{"formula": "ZrSi₃O₈", "sg": "Cmmm, No. 65", "case": "(100) slab, 9.1 Å thick", "xc": "GGA-PBE", "ionization energy [eV]": 6.80}
{"formula": "YLu₃O₆", "sg": "Cm, No. 8", "xc": "GGA-PBEsol", "effective mass of electrons [mₑ]": 0.42}
{"formula": "InGaSeTe", "sg": "P3m1", "case": "sheet, 3 layers", "xc": "MACE-MPA-0+D3(BJ) (machine-learned potential)", "cleaving energy [J m-2]": 0.42}
{"formula": "hafnium titanate", "sg": "Pc, No. 7", "xc": "GGA-PBE", "ΔEf [eV/atom]": -3.31, "measured": "HfTiO4 (orthorhombic alpha-PbO2 type, disordered, Pbcn): formation enthalpy = -2034 kJ/mol (powder, 298 K, oxide-melt solution calorimetry with tabulated oxide enthalpies)"}
{"formula": "W2S3Se", "sg": "P21/m", "case": "sheet, 2 layers", "xc": "HSEsol", "ionization energy [eV]": 5.91}
{"formula": "defect chalcopyrite zinc indium telluride", "xc": "WC", "ΔEf [eV/atom]": -0.32}
{"formula": "Heusler TiFe2Sn", "sg": "Fm-3m", "case": "(110) surface, 6.3 Å film", "xc": "GGA-PBE", "remark": "doubtful", "work function φ [eV]": 4.39}
{"formula": "dhcp Co", "sg": "P63/mmc", "case": "(0001) surface, 9.9 Å film", "xc": "WC", "remark": "doubtful: it includes the strain energy of another functional's geometry", "specific surface energy [J m-2]": 2.46, "measured": "Co (phase not stated): mean surface energy = 1.95 J/m² (at melting point)"}
{"formula": "MgZnTe₂", "sg": "R3m, No. 160", "case": "(112̄0) slab, 8.8 Å thick", "xc": "MACE-MPA-0+D3(BJ) (machine-learned potential)", "specific surface energy [J m-2]": 0.42}
{"formula": "HfSiC2", "sg": "R3m", "case": "Bi substituting for Hf, under +2.25% of biaxial strain in the (0001) plane (on the ordered crystal's own axes), 1 in 7", "xc": "r²SCAN", "largest single-site spin moment (m_max) [μ_B]": 0.071}
{"formula": "HfTiC₂", "sg": "R3̄m, No. 166", "case": "(101̄0) slab, 3.7 Å thick", "xc": "r²SCAN", "electron affinity (EA) [eV]": 3.36}
{"formula": "Mg₄CdSe₅", "sg": "R3m, No. 160", "xc": "LAK", "remark": "doubtful: it includes the strain energy of another functional's geometry", "ΔEf [eV/atom]": -1.30}